Computed values

SevenNet-0 (machine-learned potential) gives Li2Ga2SeS3 in C2 a volume per atom of 21.4 Å³/atom.
PET-OMAD-S (machine-learned potential) gives YLuSbTe in C2/m a volume per atom of 27.9 Å³/atom.
GGA-PBEsol gives Cd2ScBiO6 in R3 a volume per atom of 12.9 Å³/atom.
r²SCAN predicts that V4PdSi5 in P4/mmm has a volume per atom of 13.0 Å³/atom.
r²SCAN predicts that NaAg2ScCl6 in R-3 (-1% strain applied along the [1-100] axis) has a volume per atom of 23.9 Å³/atom.
AM05 gives Mo3Ir in Pm-3n (5 GPa) a volume per atom of 14.8 Å³/atom.
GGA-PBEsol predicts that In3GaN2Sb2 in C2/m has a volume per atom of 19.6 Å³/atom.
rVV10 predicts that TeAsCl in P63mc (+2.4% strain applied along the [1-100] axis) has a volume per atom of 27.9 Å³/atom.
GGA-PBEsol gives SrHg2As2 in R-3m a volume per atom of 27.3 Å³/atom.
r²SCAN gives LuAg2GaS4 in I-4 a volume per atom of 23.6 Å³/atom.
MS0 gives ordered BaS0.5Te0.5 in P4/mmm a volume per atom of 39.0 Å³/atom.
GGA-PBEsol gives ZnLaPt in P4/nmm a volume per atom of 21.2 Å³/atom.
HSEsol predicts that ordered Sn0.875Si0.125 in R3m (-0.75% (11-20) biaxial strain) has a volume per atom of 31.8 Å³/atom.
r²SCAN gives zircon LuVO4 (-1.2% strain applied along the [001] axis) a volume per atom of 12.7 Å³/atom. Experiment gives unstrained LuVO4 (I41/amd) a volume of 12.80 Å³/atom (298 K, diffraction).
LDA predicts that ordered Mg0.5Hg0.5S in R-3m has a volume per atom of 22.9 Å³/atom.
rev-vdW-DF2 predicts that K2PtSe2 in Immm has a volume per atom of 27.1 Å³/atom.
GFN1-xTB (tight binding) gives InGa2N3 in Imm2 (+1% (100) biaxial strain) a volume per atom of 14.3 Å³/atom.
Stillinger-Weber (force field) predicts that ordered HgS0.8Se0.2 in Cm has a volume per atom of 25.7 Å³/atom.
GGA-PBEsol gives CaMgIn in P4/nmm a volume per atom of 27.2 Å³/atom.
rVV10 gives MgRuPd2 in P4/mmm a volume per atom of 15.6 Å³/atom.
r²SCAN gives RuNiCuAl3 in Amm2 a volume per atom of 13.0 Å³/atom.
r²SCAN gives AuAgZnIn in F-43m a volume per atom of 17.7 Å³/atom.
BEEF-vdW predicts that Pb4Zn2Se5Te in P-3m1 has a volume per atom of 27.9 Å³/atom.
rSCAN predicts that NbW in P4/nmm has a volume per atom of 16.8 Å³/atom.